formula, space group, system, experiment, method, remark, result
SrPbNb2O6, Fm-3m, -, -, DFT-LDA, -, volume per atom 13 Å³ per atom
Pd1 Pt1 Te2, No. 160, -, -, PET-OMAD-S (machine-learned potential), -, lowest ω_opt(Γ) (< 0 if imaginary) 83.85 1/cm
Al3 As3 Ga2 Sb2, No. 160, -, -, PET-OMat-S (machine-learned potential), -, c44 29.32 GPa
monoclinic Li2ZrO3, -, -, "smallest direct gap = 5.5 eV (powder, UV-vis diffuse reflectance)", DFT (PBE), -, theoretical energy band gap 3.9 eV
Al6 Co1 Rh1, No. 187, "point defect Sn_Al (next to 3 Rh), 1 in 24", -, DFT (PBEsol), -, D(E) averaged from about 0.4 eV below to about 0.4 eV above EF 0.270 states/eV per atom
C3 Hf1 Nb1 Ta1, No. 107, "neutral point defect O_i, 30-atom cell", -, DFT (PBEsol), -, D(E) averaged from about 0.4 eV below to about 0.4 eV above EF 0.280 states/eV per atom
L11 NiCu, R-3m, "(11-20) surface, 4.9 Å film", -, DFT (PBEsol), -, average distance from each atom to its closest neighbor 2.392 Å; distance between the top and bottom atomic planes of the slab 3.642 Å; shortest interatomic contact 2.367 Å
Mg3 Sc1, No. 221, -, -, DFT (PBEsol), -, enthalpy of formation 0.0 eV per atom
Ga1 In3 S1 Se3, No. 156, "point defect Si_Ga, 1 in 4", -, PET-OMat-S (machine-learned potential), doubtful: it includes the strain energy of another functional's geometry, substitutional energy 1.3 eV
Ge2 O6 Sn1, No. 5, -, -, DFT (PBE), doubtful, harmonic mean of the directional hole effective masses 5.007 m0
rock-salt LuN (1 1 0), -, 10.1 Å film, -, PET-OMat-S+D3(BJ) (machine-learned potential), -, surface energy σ 2.9 J m-2
Ag1 In3 Ni1 (11-20), No. 156, 9.3 Å film, -, DFT (PBE), -, D(E) averaged from about 0.2 eV below to about 0.2 eV above EF 0.471 states/eV per atom